optB88-vdW+SOC run on Mn2Bi [P4/nmm, No. 129] (remark: not the ground state) finished: net magnetic moment μ = 2.38 μB/atom
DFT (LDA) run on MgNiPtZn [F-43m, No. 216], on the lattice of MgIrPtZn finished: net magnetic moment μ = 0.00 μB/atom
PBEsol+SOC run on MoSbF6 [R-3, No. 148] finished: net magnetic moment μ = 0.37 μB/atom
DFT (r2SCAN) run on Fe2Co [P-3m1], +3% biaxial strain in the (0001) plane, other dimensions held finished: net magnetic moment μ = 2.46 μB/atom
DFT-PBEsol run on La2Mn2O3S2 [I4/mmm] finished: net magnetic moment μ = 0.00 μB/atom
r2SCAN+D3(BJ) run on AgCuAsO4 [I-4, No. 82] finished: net magnetic moment μ = 0.14 μB/atom
DFT (r2SCAN) run on CeZrPd2Sb2 [C2/m, No. 12] finished: net magnetic moment μ = 0.00 μB/atom
WC run on IrNiCu [P3m1, No. 156], on the lattice of CoNiCu finished: net magnetic moment μ = 0.16 μB/atom
hybrid DFT (HSE06) run on Mn2FeGa [P4/mmm, No. 123] (remark: doubtful: it relaxed to a cell whose proportions differ from the given one's by over 8%) finished: net magnetic moment μ = 2.75 μB/atom; vs experimental value: Mn2FeGa (tetragonal Heusler (D0_22-type), I4/mmm): saturation moment per atom = 0.1775 μB (5 K, magnetometry)
hybrid DFT (HSE06) run on InNbCu4 [F-43m, No. 216] finished: net magnetic moment μ = 0.33 μB/atom
PBEsol+SOC run on MnSnN2 [I-42d] (remark: not the ground state) finished: net magnetic moment μ = 1.24 μB/atom
rev-vdW-DF2 run on Co3Ag2Al [C2/m] finished: net magnetic moment μ = 0.74 μB/atom